Calculated properties

Formula  Space group  Theory  Cell volume per atom [Å^3/atom]  experiment
manganic fluoride  #146  r2SCAN+U  13.8  MnF3 (C2/c): volume = 12.55 Å³/atom (diffraction)
Mn3FeSnSb3  C2/c  r2SCAN  20.8  -